Simulation summary

monoclinic CsAlS$_{2}$ (space group C2/c) was studied in MACE-MPA-0 (machine-learned potential), where its average volume per atom equals 32 Å^3/atom.
tetragonal RuCuZn (space group P4/nmm) was studied in DFT (PBEsol), where its average volume per atom equals 13 Å^3/atom.
orthorhombic ordered SrSe$_{0.8}$Te$_{0.2}$ (space group Immm) (+3.6% uniaxial strain along [001]) was studied in DFT (r2SCAN), where its average volume per atom equals 33 Å^3/atom.
Within DFT (PBEsol), orthorhombic TaIr$_{2}$ (space group Cmcm) is found to have an average volume per atom of 15 Å^3/atom.
Within DFT (r2SCAN), tetragonal La$_{5}$ScRh$_{2}$Zn$_{4}$ (space group I4mm) is found to have an average volume per atom of 24 Å^3/atom.
Within hybrid DFT (HSE06), cubic BeGaB (space group F$\bar{4}$3m) is found to have an average volume per atom of 10 Å^3/atom.
Within SG4, tetragonal AgAlCl$_{4}$ (space group I$\bar{4}$) is found to have an average volume per atom of 31 Å^3/atom.
Within DFT (r2SCAN), wurtzite MgTe (space group P63mc) (at 1 GPa) is found to have an average volume per atom of 33 Å^3/atom. Measurements on MgTe (P63mc) at ambient pressure find a volume of 33.00 Å³/atom (diffraction).
hexagonal LaNi$_{2}$Ga (space group P6$_{3}$/mmc) was studied in r2SCAN+rVV10, where its average volume per atom equals 18 Å^3/atom.
Sr2CdO3 (space group Immm) was studied in r2SCAN+D3(BJ), where its average volume per atom equals 15 Å^3/atom.
rhombohedral SbInS$_{3}$ (space group R3c) was studied in HSE12s, where its average volume per atom equals 25 Å^3/atom.
cubic Y$_{3}$InN (space group Pm$\bar{3}$m) (+2.25% biaxial strain in the (001) plane) was studied in DFT (LDA), where its average volume per atom equals 22 Å^3/atom.
Within hybrid DFT (HSE06), monoclinic Y$_{2}$PS (space group C2/m) is found to have an average volume per atom of 22 Å^3/atom.
Within DFT (PBEsol), orthorhombic ordered Cd$_{0.5}$Mg$_{0.5}$S (space group Pmn2$_{1}$) (+2.4% uniaxial strain along [001]) is found to have an average volume per atom of 24 Å^3/atom.
Within mBEEF, NaAlMo2O8 (space group P-3m1) is found to have an average volume per atom of 14 Å^3/atom. In the lab, NaAlMo2O8 (C2/c) shows a volume of 14.07 Å³/atom (diffraction).
Within GAM, tetragonal HfPt$_{2}$Ni (space group P4/mmm) is found to have an average volume per atom of 15 Å^3/atom.
Within SCAN+rVV10, trigonal ordered Ba$_{0.5}$Sr$_{0.5}$PtGa (space group P$\bar{3}$m1) is found to have an average volume per atom of 25 Å^3/atom.
rhombohedral Ba$_{3}$As$_{2}$O$_{8}$ (space group R$\bar{3}$m) was studied in PET-OMAD-S (machine-learned potential), where its average volume per atom equals 16 Å^3/atom. In the lab, it shows a volume of 15.63 Å³/atom (diffraction).
tetragonal ZnRh$_{3}$ (space group I4/mmm) was studied in optPBE-vdW, where its average volume per atom equals 14 Å^3/atom.
trigonal TiSn$_{2}$S$_{3}$Se$_{3}$ (space group P3m1) was studied in optB88-vdW, where its average volume per atom equals 24 Å^3/atom.
Within PET-MAD-S 1.6 (machine-learned potential), Re3N (space group P-6m2) is found to have an average volume per atom of 12 Å^3/atom.
hexagonal Ba$_{2}$Ga$_{3}$Si (space group P6/mmm) (-2% biaxial strain in the (11-20) plane) was studied in HISS, where its average volume per atom equals 27 Å^3/atom.
Within hybrid DFT (HSE06), orthorhombic TaTi$_{2}$W$_{2}$Mo (space group Amm2) is found to have an average volume per atom of 16 Å^3/atom.
Within HISS, LiMn2GaO4 (space group I-42m) (remark: not the ground state) is found to have an average volume per atom of 12 Å^3/atom.